Computed values

| formula | symmetry | system | theory | remark | result | experiment |
|---|---|---|---|---|---|---|
| MoSeTe | Pm | point defect Br_Se (site 1 of 4), 1-in-8 replacement | rev-vdW-DF2 | - | substitution energy -0.34 eV | - |
| TaNbSi2C4 | P3m1 | point defect Ga_Si (site 1 of 2), 1-in-8 replacement | DFT (PBEsol) | - | lattice constant a 3.213 Å; lattice constant c 10.99 Å; mean distance from the doped site to its 4 nearest neighbours 2.044 Å; change in volume per atom 1.072 % | - |
| Zn5S4Te(100) surface | I-4m2 | film 7.8 angstroms in thickness | DFT-LDA | - | ionization energy 5.18 eV | - |
| ZrSeTe | P-3m1 | - | PBE+D3(BJ) | - | lattice constant a 3.809 Å; lattice constant c 12.64 Å | - |
| Ca3AsCl3 | Pm-3m | point defect O_Cl, 1-in-12 replacement | SCAN | doubtful: it includes the strain energy of another functional's geometry | substitution energy 1.23 eV | - |
| zirconium titanium oxide ZrTi3O8 | Cmmm | - | MACE-MPA-0+D3(BJ) (machine-learned potential) | - | formation energy -3.27 eV per atom | - |
| GaSe | P63/mmc | (11-20) surface, 3.8 Å film | DFT (PBE) | - | work function 4.47 eV | GaSe (P-6m2): work function = 5.2 eV (ultraviolet photoemission in ultrahigh vacuum) |
| lead silicide PbSi5 | P3m1 | point defect Sb_Pb, 1-in-4 replacement | DFT (PBEsol) | - | density of states within about 0.4 eV of the Fermi level 0.184 states/eV per atom | - |